First-principles data

B1 LiF
functional: GGA-PBE
formation energy: -2.95 eV/atom
experiment: formation enthalpy -612.1 kJ/mol, or -3.172 eV/atom (cubic, 298 K)

rock salt KCl
functional: r2SCAN+D3
frequency of the q = 0 transverse optical mode: 154 cm^-1
experiment: zone-centre TO phonon 143 cm⁻¹ (table mostly at 300 K)

Mn2SrAs2 (P-3m1)
functional: vdW-DF3-opt2
unit-cell edge length a: 4.172 angstrom
c-axis length: 7.206 angstrom
experiment: a = 4.296, c = 7.3 Å (trigonal CaAl2Si2-type, 300 K, hexagonal setting, powder XRD Rietveld)

spinel Ga2ZnO4, with r2SCAN cell and atomic positions
functional: r2SCAN0
calculated direct gap Eg^dir: 5.74 eV

VOCl (Pmmn)
functional: r²SCAN
volume per atom: 17.0 A^3/atom
experiment: volume 16.44 Å³/atom (diffraction)

PtPr (Pnma)
functional: optB88-vdW
formation energy: -1.21 eV/atom
experiment: PtPr (Cmcm): formation enthalpy -206.9 kJ/mol (298 K, high temperature calorimetry)

CrCl2 (Pnnm)
functional: r2SCAN+rVV10
binding energy per atom relative to free atoms: 3.57 eV/atom
experiment: cohesive energy 3.58 eV per atom (heats of formation)

Fe4O5 (Cmcm)
functional: r2SCANh
unit-cell edge length a: 2.847 angstrom
unit-cell edge length b: 9.824 angstrom
c-axis length: 12.553 angstrom
experiment: a = 2.892, b = 9.798, c = 12.583 Å (Fe4O5-I, CaFe3O5-type orthorhombic, single crystal, 293 K, single-crystal XRD, on the paper's own axes)

claudetite (As2O3)
functional: HSE
volume per atom: 18.3 A^3/atom
experiment: volume 15.30 Å³/atom (diffraction)

Cr5Si3 (I4/mcm)
functional: rVV10
magnetic moment per atom: 0.00 μB/atom

monticellite (CaMgSiO4) (Pnma)
functional: revPBE
formation energy: -2.81 eV/atom
experiment: formation enthalpy -2251 kJ/mol (monticellite, 298 K)

Er3Al5O12 (Ia-3d)
functional: PBE+D3
formation energy: -3.35 eV/atom

L21 GaHfNi2
functional: GGA-PBEsol
volume per atom: 13.5 A^3/atom
experiment: volume 13.81 Å³/atom (diffraction)

beta-pyrochlore Os2RbO6
functional: B3LYP
formation energy: -1.26 eV/atom

rock salt AgF (Fm-3m)
functional: PET-OMATPES (a learned potential that was trained on r2SCAN), at its own relaxed structure and not DFT's
formation energy: -1.14 eV/atom
experiment: formation enthalpy -205 kJ/mol (at 298 K, from a thermochemical table)

kotoite-type Mg3B2O6
functional: GGA-PBE
volume per atom: 9.6 A^3/atom
experiment: volume 9.29 Å³/atom (diffraction)

B1 NaH
functional: B3LYP
unit-cell edge length a: 4.808 angstrom
experiment: a = 4.89 Å (rock salt)

CoTa2O6 (P42/mnm)
functional: HSEsol
remark: in its own antiferromagnetic order
magnetic moment per atom: 0.00 μB/atom

layered CoLiO2, geometry optimized at the r²SCAN+U level
functional: DD-r2SCANH
calculated direct gap Eg^dir: 4.49 eV

CsIO3 (R3m)
functional: vdW-DF-cx
formation energy: -1.06 eV/atom
experiment: CsIO3 (phase not stated): formation enthalpy -526.3 kJ/mol (298 K)

CsCl-type TmCd (Pm-3m)
functional: HSE06+D3
Debye temperature: 227 K

beta-GaLiO2
functional: rVV10
elastic stiffness c33: 158 GPa
elastic stiffness c44: 47.3 GPa
elastic stiffness c66: 49.1 GPa

Co3Nb (P6_3mc)
functional: r²SCAN
magnetic moment per atom: 1.23 μB/atom
experiment: Co3Nb (C15, Fd-3m): saturation moment per atom 0.128 μB

FeAl (Pm-3m)
functional: PBE+D3
elastic stiffness c33: 277 GPa
elastic stiffness c44: 154 GPa
elastic stiffness c66: 154 GPa